Q: What does PET-OMat-S (machine-learned potential) give for PtInSn (space group F-43m)?
A: The mean atomic volume is 22.8 Å³/atom.

Q: What does CHGNet 0.3.0 (machine-learned potential) give for HfZrTiO$_6$ (space group P3m1)?
A: The mean atomic volume is 10.6 Å³/atom.

Task: estimate the MACE-MPA-0 (machine-learned potential) result for Pb$_6$ZnSe$_7$ (space group R-3m).
Answer: mean atomic volume 28.4 Å³/atom

Q: What does MACE-MPA-0 (machine-learned potential) give for Ge2ZrTiO6 (space group Pmm2) (remark: doubtful: it relaxed to a cell whose proportions differ from the given one's by over 8%)?
A: The mean atomic volume is 13.8 Å³/atom.

Q: What does EAM (force field) give for Fe$_3$CoNi$_8$ (space group Pmmm)?
A: The mean atomic volume is 11.1 Å³/atom.

Q: What does PET-OMat-S (machine-learned potential) give for PbGe$_3$ (space group Cmcm)?
A: The mean atomic volume is 28.5 Å³/atom.

Task: estimate the PET-OMAD-S+D3(BJ) (machine-learned potential) result for wurtzite cadmium telluride.
Answer: mean atomic volume 33.0 Å³/atom
In experiments on CdTe (F-43m), the volume is 34.01 Å³/atom (diffraction).

Task: estimate the MACE-MPA-0 (machine-learned potential) result for Ni9Al3C (space group P4/mmm) (at 6 GPa).
Answer: mean atomic volume 10.7 Å³/atom

Task: estimate the DFT-PBEsol result for PbSiO$_3$ (lead metasilicate) (space group Pm-3m).
Answer: mean atomic volume 10.2 Å³/atom
Experiment gives PbSiO3 (P2/c) a volume of 14.93 Å³/atom (diffraction).

Task: estimate the GFN1-xTB (tight binding) result for GaAl$_2$As$_3$ (space group P3m1) ((0001) in-plane biaxial strain of +1.2%).
Answer: mean atomic volume 22.8 Å³/atom

Q: What does DFT-PBEsol give for rock-salt PbSe (space group Fm-3m)?
A: The mean atomic volume is 28.3 Å³/atom.
Experimentally, it has a volume of 28.71 Å³/atom (diffraction).

Q: What does optB86b-vdW give for perovskite-type Mn4C (space group Pm-3m) (remark: doubtful)?
A: The mean atomic volume is 10.6 Å³/atom.

Q: What does PET-OMAD-S (machine-learned potential) give for Ta3Mo (space group P4/mmm) (-2.25% biaxial strain in the (001) plane)?
A: The mean atomic volume is 16.7 Å³/atom.

Task: estimate the DFT-PBE result for anti-CdI2-type dititanium oxide.
Answer: mean atomic volume 12.3 Å³/atom

Task: estimate the SevenNet-l3i5 (machine-learned potential) result for ordered PbZr$_{0.5}$Ti$_{0.5}$O$_3$ (space group Pmm2) ((001) in-plane biaxial strain of +1.2%).
Answer: mean atomic volume 14.5 Å³/atom

Q: What does PBE+U give for Zn$_2$FeBiO$_6$ (space group Cmc2$_1$)?
A: The mean atomic volume is 11.9 Å³/atom.

Task: estimate the CHGNet 0.3.0 (machine-learned potential) result for ordered SnHf$_{0.5}$Ti$_{0.5}$O$_3$ (space group P4/mmm).
Answer: mean atomic volume 13.3 Å³/atom

Q: What does PET-OMat-S (machine-learned potential) give for CsGaS2-mC16 (space group C2/c)?
A: The mean atomic volume is 33.1 Å³/atom.
When it is measured, the volume is 30.83 Å³/atom (diffraction).

Task: estimate the DFT-PBEsol result for CaF$_2$ (calcium fluoride) (space group Pnnm).
Answer: mean atomic volume 15.7 Å³/atom
When CaF2 (Fm-3m) is measured, the volume is 13.59 Å³/atom (diffraction).

Task: estimate the MACE-MPA-0 (machine-learned potential) result for NiO$_2$ (nickel dioxide) (space group Fd-3m) ((001) in-plane biaxial strain of -1%).
Answer: mean atomic volume 10.3 Å³/atom

Q: What does DFT-PBE give for TiNbRu$_2$ (space group P4/mmm)?
A: The mean atomic volume is 15.2 Å³/atom.

Task: estimate the PET-OMAD-S (machine-learned potential) result for Ga2BAl3N6 (space group P31m).
Answer: mean atomic volume 9.8 Å³/atom

Q: What does DFT-PBEsol give for LiCaAlF6 (space group P312)?
A: The mean atomic volume is 11.6 Å³/atom.
Experiment gives LiCaAlF6 (P-31c) a volume of 11.57 Å³/atom (diffraction).

Task: estimate the DFT-PBEsol result for ordered Ta$_{0.25}$Nb$_{0.75}$P (space group C2) ((001) in-plane biaxial strain of +3%).
Answer: mean atomic volume 16.3 Å³/atom